First-principles data

Compound	Space group	System	Method	Remark	Result	observed
Co2GeSi	P2_1	+3% biaxial strain in the (001) plane	PBEsol	-	a-axis length 4.609 angstrom; b 4.610 angstrom; unit-cell parameter c 4.382 angstrom; mass density 7.797 g cm⁻³; average nearest-neighbor distance 2.314 angstrom; smallest first-neighbour distance of silicon 2.281 angstrom	-
zirconium molybdenum ruthenium silicide Zr2MoRu3Si3	Amm2	+2% uniaxial strain along [100]	PET-OMat-S (machine-learned potential)	-	total energy per atom referenced to zero strain 2.934 meV atom⁻¹; uniaxial tensile stress (negative in compression) 3.043 GPa	-
Ni-Cu-Al compound NiCuAl5	R3m	-	PET-OMat-S (machine-learned potential)	-	G_Hill 28.92 GPa; polycrystalline Young's modulus (Hill) 79.04 GPa; c11 139.1 GPa; c12 77.20 GPa; c13 75.79 GPa; c33 155.5 GPa	-
Ni6SbSe2	I4mm	on the lattice of Ni6SbTe2	PBEsol	-	electronic density of states near the Fermi level (within about 0.2 eV) 0.879 states/eV per atom	-
epsilon-InSe	-	-	PBE+D3(BJ)	without LO-TO splitting	maximum zone-center phonon frequency (no LO-TO splitting) 223 cm^-1	highest zone-centre phonon 226 cm⁻¹ (Raman scattering)
Li3AsO4	I4/mmm	-	PBE+rVV10L	doubtful: it includes the strain energy of another functional's geometry	enthalpy of formation -1.75 eV/atom	Li3AsO4 (Pmn21): formation enthalpy -1702 kJ/mol, or -2.205 eV/atom (298 K, Barin's thermochemical tables)
3C-SiC	-	-	MACE-MPA-0 (machine-learned potential)	-	enthalpy of formation -0.28 eV/atom	formation enthalpy -65.3 kJ/mol (β, cubic, 298 K)
BaSrTi2O6	P4/mmm	+3% uniaxial strain along [001]	PET-OMat-S (machine-learned potential)	-	total energy per atom referenced to zero strain 7.651 meV atom⁻¹; uniaxial tensile stress (negative in compression) 6.198 GPa	-
Ge2Bi2Te5	R3m	-1.5% uniaxial strain along [1-100], other dimensions held	LDA	-	total energy per atom referenced to zero strain 1.692 meV atom⁻¹; uniaxial tensile stress (negative in compression) -1.213 GPa	-
indium gallium aluminum antimonide In3GaAl2Sb6	P3m1	-1.5% biaxial strain in the (11-20) plane	PBEsol	-	average volume per atom 31.0 Å^3/atom	-
lithium nickel chloride Li6NiCl8	Fm-3m	-	PBE	-	Poisson's ratio from the Hill-averaged bulk and shear moduli 0.252; isotropic aggregate VP 4.742 km s⁻¹; S-wave velocity of the polycrystalline material 2.731 km s⁻¹; Debye temperature (elastic) 344.1 K	-
sodium lithium nickel oxide NaLiNi2O4	P2/m	-	MACE-MPA-0 (machine-learned potential)	-	bulk modulus B0 108 GPa	-
Fe-Ni-Zn compound Fe3Ni5Zn2	P4/mmm	-	PBEsol	-	electronic density of states near the Fermi level (within about 0.2 eV) 0.605 states/eV per atom; spin polarisation near the Fermi level -36.85 %; highest spin moment of any atom 2.695 μ_B	-
PdIr3GeSi	Pmma	-	PBE	-	average volume per atom 14.6 Å^3/atom	-
ScGaInAlO6	Cm	-0.8% uniaxial strain along [010]	PBEsol	-	longest Ga–neighbour distance in the first coordination sphere 1.855 angstrom; mean transverse strain ε_trans 0.247 %	-
Y6InAlN8	C2/m	+0.75% uniaxial strain along [100]	PBEsol	-	total energy per atom referenced to zero strain 0.699 meV atom⁻¹; uniaxial tensile stress (negative in compression) 2.245 GPa	-